crystal & symmetry & system & experiment & theory & result \\
\hline
W$_2$Mn$_3$Si & #194 & - & - & r²SCAN & shear modulus 158 GPa; Young's modulus 391 GPa \\
In3GaTe4 & I-42m & (110) surface & - & r²SCAN+rVV10 & surface energy 0.29 J/m² \\
calcite-type GaBO$_3$ & - & - & - & r²SCAN & theoretical band gap 5.03 eV \\
orthorhombic SiAs$_2$ & - & - & - & an optimally tuned hybrid with spin-orbit coupling & theoretical band gap 1.62 eV \\
Ba3Pd2Au3 & Cmcm & - & - & GGA-PBEsol & net magnetic moment 0.00 μB per atom \\
La$_4$MnOS$_6$ & #186 & - & volume 22.12 Å³/atom (diffraction) & r²SCAN & volume 22.4 Å³ per atom \\
ZnV$_3$O$_8$ & #45 & - & - & Boltzmann equation in r²SCAN+U & share of the lattice thermal conductivity that is tunnelling between modes at 300 K by the Boltzmann equation in r2SCAN+U 32.87 %; mean width of the phonons, as a share of their frequency, at 300 K by the Boltzmann equation in r2SCAN+U 2.79 % \\
GaN & P63mc & temperature: 300 & GaN (wurtzite, P63mc): thermal conductivity 2.2 W/(cm K) (300 K) & Boltzmann equation in PET-MAD, on a structure that the potential relaxed and DFT didn't & mean lattice thermal conductivity at 300 K by the Boltzmann equation in a learned potential 213.14 W/(m K); lattice thermal conductivity in its best direction at 300 K by the Boltzmann equation in a learned potential 213.29 W/(m K); lattice thermal conductivity in its worst direction at 300 K by the Boltzmann equation in a learned potential 213.07 W/(m K); ratio of the best direction's lattice thermal conductivity to the worst's at 300 K by the Boltzmann equation in a learned potential 1.00; mean lattice thermal conductivity with one isotope of each element at 300 K by the Boltzmann equation in a learned potential 288.64 W/(m K); mean width of the phonons, as a share of their frequency, at 300 K by the Boltzmann equation in a learned potential 0.17 % \\
Pb$_2$Y$_2$O$_7$ & #227 & - & - & r²SCAN & shear modulus 78 GPa; Young's modulus 201 GPa \\
SrYAgS3 & Cmcm & wavelength: 980, thickness: 1000, diameter: 20, bias: 1, gap: HSE06, bands: hse06 & - & a photodiode's simulation (drift-diffusion, with HSE06's gap and carriers and r²SCAN+rVV10's spectrum) & quantum efficiency at 980 nm 0.00 %; bandwidth-efficiency product 0.00 GHz \\
La$_5$InTe$_4$ & #87 & - & - & GGA-PBEsol & formation energy -1.37 eV per atom \\
Mg$_5$Pd$_2$Ga$_5$ & #12 & - & - & r²SCAN & density 5.26 g/cm³; energy above competing phases 24 meV/atom; cohesive energy 2.95 eV/atom; states at Fermi level 0.27 per eV per atom \\